DFT-LDA gives TaSiC₂ in Pmm2 (remark: doubtful) a mean magnitude of the group velocity on the Fermi surface of 3.636 10⁵ m/s.
PBE+D3(BJ) gives hcp Cd in P63/mmc (remark: doubtful) a mean magnitude of the group velocity on the Fermi surface of 14.10 10⁵ m/s.
GGA-PBE gives FeCoPtNi in Pmmm (+1.6% uniaxial strain along [001]) (remark: doubtful) a mean magnitude of the group velocity on the Fermi surface of 3.550 10⁵ m/s.
AM05 predicts that NiAl₃ in Cmmm (remark: doubtful) has a mean magnitude of the group velocity on the Fermi surface of 6.447 10⁵ m/s.
GGA-PBE gives β-PdCu a mean magnitude of the group velocity on the Fermi surface of 3.892 10⁵ m/s.
GGA-PBE predicts that B1 CdSe (+1.2% uniaxial strain along [111]) has a mean magnitude of the group velocity on the Fermi surface of 4.088 10⁵ m/s, a ΔE vs. the undeformed cell of 0.570 meV per atom and a tension-positive uniaxial stress of 0.775 GPa.
LAK predicts that TiVMnFe in P4mm (at 10 GPa) has a mean magnitude of the group velocity on the Fermi surface of 4.582 10⁵ m/s.
GGA-PBEsol gives HfNbN2 in P-6m2 (on the lattice of HfZrN2) (remark: doubtful) a mean magnitude of the group velocity on the Fermi surface of 4.278 10⁵ m/s.
In the lab, Ag (Fm-3m) shows a shear modulus of 30.3 GPa (fcc), a Young's modulus of 76 GPa (fcc, 293 K), a C11 of 124 GPa (single crystal, 300 K), a C12 of 92 GPa (fcc) and a C44 of 46.1 GPa (fcc, 298 K). r²SCAN predicts that Ag in Fm-3m has a mean magnitude of the group velocity on the Fermi surface of 14.66 10⁵ m/s, a modulus of rigidity (Hill average) of 30.50 GPa, a Young's modulus (Voigt–Reuss–Hill average) of 83.42 GPa, a c11 of 126.6 GPa, a c12 of 94.13 GPa and a c44 of 46.44 GPa.
r²SCAN predicts that RbLiAu2 in P4/mmm (at 2 GPa) (remark: doubtful) has a mean magnitude of the group velocity on the Fermi surface of 6.225 10⁵ m/s.
GGA-PBEsol predicts that ordered Si₀.₅Ge₀.₅ in P6₃/mmc has a mean magnitude of the group velocity on the Fermi surface of 11.36 10⁵ m/s, a modulus of rigidity (Hill average) of 27.79 GPa, a Young's modulus (Voigt–Reuss–Hill average) of 74.92 GPa and a relative energy E_rel (reference: Pmma structure) of 257.4 meV per atom.
rev-vdW-DF2 gives PbSiSb₂ in R3m (at 1 GPa) a mean magnitude of the group velocity on the Fermi surface of 8.529 10⁵ m/s.